Simulation summary

According to DFT-PBEsol, the (110) surface of intermetallic CoNi5Cu4 (P4/mmm) (3.5 Å film) has a density of states within about 0.2 eV of the Fermi level of 1.495 states/eV per atom and a largest spin moment on one atom of 1.907 μB.
At the DFT-r2SCAN level, FeO (Fm-3m) shows a net moment of 2.00 μB per atom.
According to r²SCAN+SOC, the neutral Ag(i) defect in intermetallic Au3Ag2In3 (C2/m) (24-atom cell) has a density of states within about 0.4 eV of the Fermi level of 0.280 states/eV per atom.
At the DFT-PBEsol level, intermetallic Mg3TlInGa3 (C2) shows a computed band gap of 0.00 eV.
According to DFT-r2SCAN, the Cu(Ge) defect (next to 4 Ge, 1 Nb, 5 Si and 4 Ti) in Ti3NbGe5Si3 (P2) (1 in 15) has a lattice constant a of 4.933 Å, a lattice constant b of 8.479 Å, a lattice constant c of 5.002 Å, a mean distance from the doped site to its 14 nearest neighbours of 2.845 Å and a change in volume per atom of -0.225 %.
According to DFT-r2SCAN, the Mg(Ti) defect in tetragonal SrTiO3 (1 in 8) (remark: doubtful) has a substitution energy of 6.53 eV.
According to EAM (force field), intermetallic Ta2MoFe (Fm-3m) has a lowest optical phonon at the zone centre (negative if imaginary) of 125.3 cm⁻¹.
At the optB88-vdW+U+SOC level, rubidium manganese fluoride (Rb2MnF5) (P4/mmm) (remark: not the ground state) shows a largest spin moment on one atom of 3.830 μB and a largest orbital moment on one atom, in size of 0.035 μB. In experiments on it, the ordered moment is 3.3 μB (for Mn, neutron powder diffraction).